{"compound": "Hf2CoPtSi4", "space_group": "Pm", "method": "MACE-MPA-0 (machine-learned potential)", "remark": "doubtful: it relaxed to a cell whose proportions differ from the given one's by over 8%", "modulus of rigidity (Hill average) [GPa]": 55.14, "VRH Young's modulus [GPa]": 145.1, "Poisson's ratio ν_H in the Hill approximation": 0.316, "polycrystalline P-wave velocity [km/s]": 4.610, "shear sound speed (polycrystalline) [km/s]": 2.392, "elastic Debye temperature θ_D [K]": 319.1}
{"compound": "GeHf5N8", "space_group": "F-43m, No. 216", "method": "PBEsol", "modulus of rigidity (Hill average) [GPa]": 108.5, "VRH Young's modulus [GPa]": 280.9, "elastic stiffness c11 [GPa]": 355.7, "elastic stiffness c12 [GPa]": 163.7, "elastic stiffness c44 [GPa]": 117.7}
{"compound": "Ag2Y", "space_group": "Fd-3m, No. 227", "method": "PET-OMat-S (machine-learned potential)", "modulus of rigidity (Hill average) [GPa]": 16.49, "VRH Young's modulus [GPa]": 45.70, "elastic stiffness c11 [GPa]": 84.60, "elastic stiffness c12 [GPa]": 57.49, "elastic stiffness c44 [GPa]": 18.80, "Poisson's ratio ν_H in the Hill approximation": 0.386}
{"compound": "Co3Ni3Cd2C2", "space_group": "Pmmm, No. 47", "method": "MACE-MPA-0 (machine-learned potential)", "modulus of rigidity (Hill average) [GPa]": 66.81, "VRH Young's modulus [GPa]": 176.4, "Poisson's ratio ν_H in the Hill approximation": 0.320, "polycrystalline P-wave velocity [km/s]": 5.363, "shear sound speed (polycrystalline) [km/s]": 2.760, "elastic Debye temperature θ_D [K]": 408.9}
{"compound": "zinc-blende indium phosphide", "space_group": "F-43m, No. 216", "method": "PBEsol", "modulus of rigidity (Hill average) [GPa]": 32.35, "VRH Young's modulus [GPa]": 83.56, "elastic stiffness c11 [GPa]": 94.60, "elastic stiffness c12 [GPa]": 52.84, "elastic stiffness c44 [GPa]": 43.39, "experiment": "shear modulus 34.3 GPa (isotropic average of measured elastic constants), Young's modulus 93.8 GPa (zincblende, isotropic polycrystal average), C11 102.2 GPa (zinc-blende, single crystal, 298 K, average of three measurements, ultrasound velocity), C12 57.6 GPa (cubic ZnS structure), C44 45.6 GPa"}
{"compound": "Tl2Te5", "space_group": "I4/m, No. 87", "method": "PET-OMat-S (machine-learned potential)", "modulus of rigidity (Hill average) [GPa]": 10.54, "VRH Young's modulus [GPa]": 26.34, "elastic stiffness c11 [GPa]": 29.02, "elastic stiffness c12 [GPa]": 3.92, "elastic stiffness c13 [GPa]": 14.42, "elastic stiffness c33 [GPa]": 44.64}
{"compound": "Co2MoVAs4", "space_group": "P-6m2, No. 187", "method": "PET-OMat-S (machine-learned potential)", "modulus of rigidity (Hill average) [GPa]": 56.48, "VRH Young's modulus [GPa]": 149.7, "elastic stiffness c11 [GPa]": 176.0, "elastic stiffness c12 [GPa]": 117.8, "elastic stiffness c13 [GPa]": 114.9, "elastic stiffness c33 [GPa]": 251.9}
{"compound": "beta-tin nitride", "space_group": "P63/m, No. 176", "method": "PET-MAD-S 1.6 (machine-learned potential)", "modulus of rigidity (Hill average) [GPa]": 32.70, "VRH Young's modulus [GPa]": 89.69, "elastic stiffness c11 [GPa]": 148.8, "elastic stiffness c12 [GPa]": 107.7, "elastic stiffness c13 [GPa]": 71.81, "elastic stiffness c33 [GPa]": 257.4, "experiment": "Sn3N4 (γ, spinel, Fd-3m): shear modulus 64 GPa (nanoindentation)"}